First-principles data

Crystal & Space group & System & Theory & Remark & Result & measured \\
\hline
CoIrSb₆ & Pmmn & - & r2SCAN meta-GGA & - & computed band gap 0.2 eV & - \\
HfIrSn & F-43m & - & r2SCAN meta-GGA & - & shear modulus 49.3 GPa; Young's modulus 134 GPa & - \\
(0001)-oriented Li₂Zr₃N₄ surface & P6₃/mmc & - & r2SCAN meta-GGA & - & work function 2.2 eV & - \\
MgZn₂O₃ & Imm2 & - & HSE06 hybrid DFT & - & computed band gap 3.2 eV & MgZn2O3 (alloy, P63mc): band gap = 3.99 eV (film, optical transmission) \\
IrPdIn2 & Fm-3m & - & r2SCAN meta-GGA & - & net magnetic moment 0.0 μB per atom & - \\
NaLiYScSeS₃ & R3m & - & r2SCAN with the gap of HSE06, with independent particles & - & film's extinction coefficient k at 193 nm 1.17; film's refractive index n at 193 nm 2.23 & - \\
DyTa₃Se₆ & P6₃22 & - & r2SCAN+rVV10 & - & volume 22 Å³ per atom & - \\
Mg₂Ta₂V₂O₉ & P-3c1 & - & r2SCAN meta-GGA & - & computed band gap 0.9 eV & - \\
Cu₅Te₄ & Pmm2 & - & r2SCAN, from the Fermi surface & - & mean plasma frequency 4.07 eV & - \\
Mo2Si & I4/mcm & - & G₀W₀@r2SCAN & - & lifetime of electrons at 2 eV by G0W0 5.6 fs; inelastic mean free path of electrons at 2 eV by G0W0 1.9 nm; inelastic mean free path of electrons at 5 eV by G0W0 0.8 nm; lifetime of holes at 2 eV by G0W0 5.8 fs; inelastic mean free path of holes at 2 eV by G0W0 2.1 nm & - \\
Ti2Mo3CrC6 & P-6m2 & - & r2SCAN meta-GGA & - & largest atomic moment 0.66 μB; magnetisation 0.00 T; size of the spin polarisation at Fermi level 0.00 %; lead of parallel spins over the best other order -8 meV per magnetic atom & - \\
Li2CaSn2Te4 & R-3m & - & r2SCAN+rVV10 & - & formation energy -0.9 eV per atom & - \\
Sc3ZnH4 & P4/mmm & spin-orbit: if heavy & phonons alone in r2SCAN, at 300 K & - & phonon-limited resistivity at 300 K 21.36 μΩ cm; mean free path of electrons at 300 K in r2SCAN, with any correction for spin-orbit coupling 6.5 nm & - \\
VF₂ & P-3m1 & temperature: 300 & HSE06+D3 & without scattering by spins & lattice thermal conductivity in its best direction at 300 K by the Boltzmann equation in HSE06 37.05 W/(m K); mean lattice thermal conductivity with one isotope of each element at 300 K by the Boltzmann equation in HSE06 25.96 W/(m K); lattice thermal conductivity along a at 300 K by the Boltzmann equation in HSE06 37.05 W/(m K); lattice thermal conductivity along b at 300 K by the Boltzmann equation in HSE06 37.05 W/(m K); lattice thermal conductivity along c at 300 K by the Boltzmann equation in HSE06 3.78 W/(m K) & - \\
Er3Co2Ge4 & C2/m & - & r2SCAN meta-GGA & 4f moments left out & largest atomic moment 1.13 μB; magnetisation 0.00 T; size of the spin polarisation at Fermi level 0.00 %; lead of parallel spins over the best other order -15 meV per magnetic atom & - \\
BaTa₂Nb₅O₉ & P4/mmm & - & DFT (PBEsol) & - & volume 13 Å³ per atom & - \\
AgZnInF₆ & R3 & - & r2SCAN+rVV10, without spin-orbit coupling, over all directions & - & mean electron effective mass 0.46 electron masses & - \\
Zr₃Se₄ & Cmmm & - & r2SCAN+rVV10, from the optical spectrum & - & plasma energy of the free electrons 4.58 eV & - \\
LiBiTe2 & I41/amd & - & r2SCAN+rVV10 & without LO-TO splitting & highest zone-center phonon frequency 170 cm⁻¹ & - \\
SrB2O4 & Pccn & - & r2SCAN0 & - & static dielectric constant 6 & - \\
TaPtGa & Cmcm & - & r2SCAN meta-GGA & - & bulk modulus 229 GPa & - \\
U₄MoCr & P6/mmm & - & DFT-LDA & - & formation energy 0.0 eV per atom & - \\
AlN & F-43m & temperature: 300, grain: 20 & HSE06 hybrid DFT & - & lattice thermal conductivity along c at 300 K by the Boltzmann equation in HSE06 313.58 W/(m K) & AlN (hexagonal, P63mc): thermal conductivity = 285 W/(m K) \\
SnSe & R-3m & - & r2SCAN+rVV10 & - & formation energy -0.4 eV per atom & SnSe (Pnma): formation enthalpy = -94.1 kJ/mol (298 K) \\
GaAl₄ & I4/m & - & r2SCAN meta-GGA & - & computed band gap 0.0 eV & - \\
Al2GeSe & P-4m2 & - & r2SCAN+rVV10 & - & shear modulus 37 GPa; Young's modulus 93 GPa & - \\
thortveitite (Sc₂Si₂O₇) & - & - & r2SCAN+rVV10 & - & net magnetic moment 0.0 μB per atom & - \\
Lu₃HfPt₄Sn₄ & P-43m & - & r2SCAN meta-GGA & - & density 11.94 g/cm³; energy above competing phases 13 meV/atom; cohesive energy 5.70 eV/atom; states at Fermi level 0.66 per eV per atom & - \\
PtSiS & Pbca & - & r2SCAN+rVV10 & - & lattice thermal conductivity along a at 300 K by the Boltzmann equation in r2SCAN 35.63 W/(m K); lattice thermal conductivity along b at 300 K by the Boltzmann equation in r2SCAN 39.71 W/(m K); lattice thermal conductivity along c at 300 K by the Boltzmann equation in r2SCAN 20.63 W/(m K); free path beyond which half of the heat is carried at 300 K by the Boltzmann equation in r2SCAN 209.8 nm; mean lattice thermal conductivity with one isotope of each element at 300 K by the Boltzmann equation in r2SCAN 32.73 W/(m K); share of the heat-carrying phonons' scattering that is by four-phonon collisions at 300 K by the Boltzmann equation in r2SCAN 3.2 % & - \\
NaV₄O₉ & Pc & - & r2SCAN+U & the magnetic order is undecided & largest atomic moment 0.68 μB; magnetisation 0.07 T & - \\
BaLaSbTe & R3m & - & HSE06 hybrid DFT & - & formation energy -1.7 eV per atom & - \\
LiGaTi2O6 & R3 & - & r2SCANh & - & static dielectric constant 28 & - \\